First-principles data

rev-vdW-DF2 run on Mo3Al2 [P4/mbm, #127] finished: density of states within about 0.2 eV of the Fermi level = 0.831 states/eV per atom
MS1 run on UFe2P2 [P4/nmm, #129], +1% biaxial strain in the (001) plane finished: net magnetic moment = 0.04 μB/atom
DFT-PBEsol run on CuAuSn [I4/mmm, #139] finished: density of states within about 0.2 eV of the Fermi level = 0.296 states/eV per atom
LDA (VWN) run on Hg2ZnTe3 [P-3m1, #164] (remark: doubtful) finished: density of states within about 0.2 eV of the Fermi level = 0.531 states/eV per atom
DFT-r2SCAN run on PbSnTe2 [P4/mmm, #123], -2.25% biaxial strain in the (001) plane, other dimensions held finished: energy relative to the unstrained cell = 14.97 meV/atom, mean in-plane stress, positive in tension = -3.262 GPa
DFT-r2SCAN run on CrRh6Ag [P4/mmm, #123] finished: density of states within about 0.2 eV of the Fermi level = 0.979 states/eV per atom, spin polarisation near the Fermi level = 33.22 %, shear modulus (Hill average) = 116.2 GPa, Young's modulus (Hill average) = 297.4 GPa, elastic constant C11 = 334.1 GPa, elastic constant C12 = 180.7 GPa
SevenNet-l3i5 (machine-learned potential) run on Sn4FeAl2O [P-3m1] (remark: without LO-TO splitting) finished: highest zone-center phonon frequency = 252 cm-1
AM05 run on MoRu2Ni [P4/mmm], +0.8% uniaxial strain along [100] finished: density of states within about 0.2 eV of the Fermi level = 0.682 states/eV per atom, mean Fermi velocity = 4.510 10⁵ m/s, energy relative to the unstrained cell = 0.847 meV/atom, uniaxial stress, positive in tension = 2.647 GPa
OFR2 run on Hf5Ir [C2/m, #12] finished: density of states within about 0.2 eV of the Fermi level = 1.053 states/eV per atom
DFT (LDA) run on Cs6OSe2 [P-3m1, #164], at 1.5 GPa finished: hole mass (harmonic mean over directions) = 0.934 m_e
r2SCAN+D3(BJ) run on Ga3AlSe3S [P3m1, #156], at 3 GPa finished: onset of strong absorption (10 per μm) = 3.183 eV, reflectance at 589 nm = 24.83 %, refractive index at 589 nm = 2.985, extinction coefficient at 589 nm = 0.056, refractive index at 193 nm = 2.059, extinction coefficient at 193 nm = 2.384
vdW-DF2 run on Ga3BN2P2 [P3m1, #156] finished: density of states within about 0.2 eV of the Fermi level = 0.061 states/eV per atom
BEEF-vdW run on SnO2 [R-3m, #166] finished: volume = 14.6 Å³/atom; vs observed: SnO2 (P42/mnm): volume = 11.92 Å³/atom (diffraction)
SCAN+rVV10 run on PN2Cl5 [P1, #1] finished: formation energy = -0.59 eV/atom
SevenNet-0 (machine-learned potential) run on CoPtRu2Al4 [P4mm] finished: bulk modulus = 197 GPa
PET-OMat-S (machine-learned potential) run on Ti3Sn [Pm-3m], +1.2% biaxial strain in the (110) plane finished: energy relative to the unstrained cell = 2.260 meV/atom, mean in-plane stress, positive in tension = 1.752 GPa
vdW-DF-cx run on SrPtIn [Pnma] finished: density of states within about 0.4 eV of the Fermi level = 0.511 states/eV per atom
HSE06+D3 run on CO2 [Pbcn, #60], -1.5% biaxial strain in the (100) plane finished: lowest optical phonon at the zone centre (negative if imaginary) = 26.77 cm⁻¹
DFT-r2SCAN run on Ca2VInAl2S8 [P-42m, #111] finished: elastic constant C44 = 13.18 GPa, largest spin moment on one atom = 1.811 μB, Poisson's ratio (Hill average) = 0.296, longitudinal speed of sound in a polycrystal = 4.838 km/s, transverse speed of sound in a polycrystal = 2.603 km/s, elastic Debye temperature = 303.9 K
DFT-HSE06 run on Mg2Ta2O7 [C2/m, #12] (remark: doubtful: it includes the strain energy of another functional's geometry) finished: formation energy = -2.92 eV/atom
DFT-r2SCAN run on BaSrPb2S4 [P2/m, #10] finished: bulk modulus = 53 GPa
PET-OMAD-S (machine-learned potential) run on PtPdSi [P4/nmm, #129] finished: energy relative to the Pnma structure = 83.83 meV/atom
DFT-PBEsol run on CrRu2MgZn [Pmmn], +2.25% biaxial strain in the (100) plane, other dimensions held finished: density of states within about 0.4 eV of the Fermi level = 0.821 states/eV per atom, energy relative to the unstrained cell = 12.49 meV/atom, mean in-plane stress, positive in tension = 5.879 GPa
AM05 run on ScZrCoSi2 [C2/m, #12] (remark: doubtful: it includes the strain energy of another functional's geometry) finished: formation energy = -0.98 eV/atom